rubidium lead hafnium selenide (Rb2PbHfSe4) [P1] by DFT-PBEsol (remark: doubtful) => mean electron effective mass 0.57 m_e
intermetallic TaAlCo3Ni [R3m] by PET-OMat-S (machine-learned potential) => volume 12 Å³/atom
GeSiCSn [I2_12_12_1], uniaxially strained by +2% along [010] by evGW@r2SCAN => computed smallest direct gap 1.352 eV
intermetallic MgY [Pm-3m], keeping the MgLa lattice by HSE12+SOC => density of states within about 0.2 eV of the Fermi level 0.797 states/eV per atom, mean Fermi velocity 4.812 10⁵ m/s, shear modulus (Hill average) 22.71 GPa, Young's modulus (Hill average) 52.94 GPa, elastic constant C11 40.95 GPa, elastic constant C12 19.12 GPa; vs experiment: unstrained MgY (Pm-3m): shear modulus 26.8 GPa (Voigt average from measured stiffnesses), C11 53.3 GPa, C12 36.4 GPa
W2Re2S5Te3 [P3m1], +2% biaxial strain in the (0001) plane, other dimensions held by DFT (LDA) => density of states within about 0.4 eV of the Fermi level 0.411 states/eV per atom
gallium zinc nitride (Ga2ZnN) [Cmcm] by DFT-PBEsol => formation energy 0.1 eV/atom
intermetallic W2RuCu [P4/mmm] by PET-OMat-S (machine-learned potential) => volume 14 Å³/atom
intermetallic Ir2CoNiAl4 [P4mm] by PET-OMat-S (machine-learned potential) => elastic constant C44 122.1 GPa, Poisson's ratio (Hill average) 0.276, longitudinal speed of sound in a polycrystal 5.775 km/s, transverse speed of sound in a polycrystal 3.211 km/s, elastic Debye temperature 455.0 K
SrGaSiH [P3m1], +2.4% biaxial strain in the (10-10) plane by PBE0 => volume 19 Å³/atom; vs experiment: unstrained SrGaSiH (P3m1): volume 19.00 Å³/atom (diffraction)
K2PdSe2 [Cmc21], on the lattice of K2PdS2 by DFT-PBEsol => mean electron effective mass 0.62 m_e
SrGe2P2 [R-3m], uniaxially strained by -0.75% along [0001] by r2SCAN+rVV10 => mean transverse strain 0.140 %
C18H14O2Se2 [P-1], (010)-plane biaxial strain: +0.75% by GW (G0W0 from HSE06) => computed smallest direct gap 2.606 eV
gold vanadium oxide (AuVO3) [R-3] by DFT-PBEsol => hole mass (harmonic mean over directions) 1.612 m_e, median energy of the optical transitions 2.340 eV
Tl2NbO3F [I4mm] by PET-OMat-S (machine-learned potential) => volume 18 Å³/atom
Y4Hf2As5P [Cm] by DFT-PBEsol => volume 22 Å³/atom
magnesium cadmium zinc telluride (MgCd2ZnTe4) [P-42m] by HSEsol => computed band gap 2.0 eV